rigid-ion Morse (force field) run on monoclinic SnGe2O6 (space group C2/c, No. 15), +1% biaxial strain in the (001) plane (remark: without LO-TO splitting) finished: top optical phonon = 1024 cm⁻¹
DFT-r2SCAN run on monoclinic GaB4As5 (space group Cm, No. 8) finished: mean electron mass = 0.29 electron masses
DFT-PBEsol run on cubic Ba2ZrTiO6 (space group Fm-3m, No. 225), started as R3m finished: calculated smallest direct gap = 2.303 eV
rigid-ion Morse (force field) run on ZrTiO4 (space group I-4m2), -1% biaxial strain in the (001) plane finished: volume = 12.8 Å³ per atom
AM05 run on rhombohedral AlSc3O6 (space group R3, No. 146) finished: calculated band gap = 4.29 eV
DFT-PBE run on HfCoSi (space group Pnma) finished: net moment = 0.00 μB per atom
PBE+D3(BJ) run on AuSe (space group P63/mmc) finished: density = 10.98 g/cm³, mean distance to the nearest neighbour = 2.766 Å, lattice constant a = 4.089 Å, lattice constant c = 5.764 Å, shortest distance from Au to another atom = 2.766 Å [experiment: a = 4.12, c = 5.39 Å (diffraction)]
DFT-PBEsol run on SrAl2ZrO6 (space group R32) finished: volume = 10.2 Å³ per atom
DFT-PBE run on tetragonal BaFe9Sn4 (space group I4/mcm, No. 140) finished: volume = 16.8 Å³ per atom
DFT-PBE run on hexagonal Cs3IBr2 (space group P-6m2, No. 187) finished: lowest optical phonon at the zone centre (negative if imaginary) = 26.62 cm⁻¹
SevenNet-l3i5 (machine-learned potential) run on cubic In4SbN3 (space group P-43m, No. 215) finished: bulk modulus = 90 GPa
MACE-MPA-0 (machine-learned potential) run on orthorhombic PdPtSn2 (space group Pmn21, No. 31) finished: lowest optical phonon at the zone centre (negative if imaginary) = 48.81 cm⁻¹
DFT-PBEsol run on tetragonal BaYAu2O5 (space group P4/mmm, No. 123) finished: density of states within about 0.2 eV of the Fermi level = 0.368 states/eV per atom
DFT-PBEsol run on In4Al2P5As (space group Pmm2) finished: hole mass (harmonic mean over directions) = 0.183 m_e, shear modulus (Hill average) = 34.93 GPa, Young's modulus (Hill average) = 90.04 GPa, Poisson's ratio (Hill average) = 0.289, Vickers hardness (empirical estimate) = 5.275 GPa
GW (G0W0@LDA) run on trigonal Na3ClI2 (space group P-3m1, No. 164), +1.5% biaxial strain in the (0001) plane finished: calculated band gap = 5.28 eV
HSE06@PBE run on β-K2CO3, +1.5% uniaxial strain along [010], other dimensions held finished: calculated band gap = 5.82 eV